Comparing methods with experiment: volume

monoclinic Pr2SiO4Te
- calculated, r2SCAN meta-GGA: 17.75 Å³/atom
- experiment: 17.40 Å³/atom (diffraction)

SrAg5 (P6/mmm)
- calculated, r2SCAN meta-GGA: 21.63 Å³/atom
- calculated, HSE06 hybrid DFT: 22.33 Å³/atom
- calculated, RPBE: 23.39 Å³/atom
- calculated, GGA-PBEsol: 20.85 Å³/atom
- calculated, PET-OMAD-S (machine-learned potential): 20.82 Å³/atom
- calculated, r2SCAN+rVV10: 21.19 Å³/atom
- calculated, GGA-PBE: 22.32 Å³/atom
- calculated, PET-MAD-S 1.6 (machine-learned potential): 21.59 Å³/atom
- experiment: 21.47 Å³/atom (diffraction)
- experiment: 21.29 Å³/atom (diffraction)

triclinic Chevrel phase EuMo6S8
- calculated, r2SCAN meta-GGA: 18.86 Å³/atom
- experiment: 18.67 Å³/atom (40 K, diffraction)
- experiment: 18.69 Å³/atom (diffraction)

CdCON2H4Cl2 (P-1)
- calculated, r2SCAN+rVV10: 12.78 Å³/atom
- experiment: 13.31 Å³/atom (diffraction)

3R-NbSe2
- calculated, optPBE-vdW: 23.17 Å³/atom
- calculated, rev-vdW-DF2: 21.84 Å³/atom
- calculated, r2SCAN+rVV10: 22.49 Å³/atom
- calculated, PBE+D3(BJ): 20.86 Å³/atom
- calculated, GFN1-xTB (tight binding): 17.61 Å³/atom
- calculated, r2SCAN+D3(BJ)-ATM: 22.33 Å³/atom
- calculated, DFT-LDA: 20.51 Å³/atom
- calculated, GGA-PBE: 24.28 Å³/atom
- experiment: 21.62 Å³/atom (diffraction)

Rb(H2SeO3)(HSeO3) (P212121)
- calculated, AM05: 14.81 Å³/atom
- calculated, B3LYP: 15.42 Å³/atom
- calculated, GGA-PBEsol: 13.68 Å³/atom
- calculated, GGA-PBE: 15.26 Å³/atom
- calculated, PBE+D3: 13.96 Å³/atom
- calculated, DFT-LDA: 12.38 Å³/atom
- calculated, HSE06 hybrid DFT: 14.71 Å³/atom
- calculated, PBE0: 14.67 Å³/atom
- experiment: 13.74 Å³/atom (diffraction)
- experiment: 13.84 Å³/atom (diffraction)

C6H9FO4 (P212121)
- calculated, r2SCAN+D3(BJ): 8.599 Å³/atom
- calculated, r2SCAN+rVV10: 8.46 Å³/atom
- calculated, rVV10: 8.62 Å³/atom
- calculated, PET-MAD-S 1.6+D3(BJ) (machine-learned potential): 8.635 Å³/atom
- calculated, HSE06+D3(BJ): 8.982 Å³/atom
- experiment: 8.98 Å³/atom (150 K, diffraction)

chalcopyrite AgInTe2
- calculated, PBE0: 34.12 Å³/atom
- calculated, PET-OMat-S (machine-learned potential): 35.08 Å³/atom
- calculated, HSE06 hybrid DFT: 34.2 Å³/atom
- calculated, HISS+SOC: 33.75 Å³/atom
- calculated, r2SCAN meta-GGA: 34.09 Å³/atom
- calculated, GGA-PBEsol: 33 Å³/atom
- calculated, rMS-RPBEl: 34.32 Å³/atom
- calculated, vdW-DF2: 38.58 Å³/atom
- experiment: 33.02 Å³/atom (diffraction)

rhombohedral Cr2Se3 (R-3)
- calculated, PET-OMat-S (machine-learned potential): 20.64 Å³/atom
- calculated, GGA-PBE: 20.47 Å³/atom
- calculated, GGA-PBEsol: 19.32 Å³/atom
- calculated, r2SCAN+rVV10: 20.11 Å³/atom
- calculated, SevenNet-l3i5 (machine-learned potential): 20.56 Å³/atom
- calculated, r2SCAN meta-GGA: 20.48 Å³/atom
- experiment: 19.49 Å³/atom (diffraction)

C5H5NO2 (P212121)
- calculated, r2SCAN+rVV10: 9.42 Å³/atom
- experiment: 10.00 Å³/atom (298 K, diffraction)

orthorhombic DyMnO3
- calculated, r2SCAN+U: 11.32 Å³/atom
- calculated, r2SCAN meta-GGA: 11.22 Å³/atom
- experiment: 11.38 Å³/atom (diffraction)

C6H4N2O2S3 (P21/c)
- calculated, r2SCAN+rVV10: 12.39 Å³/atom
- experiment: 12.87 Å³/atom (100 K, diffraction)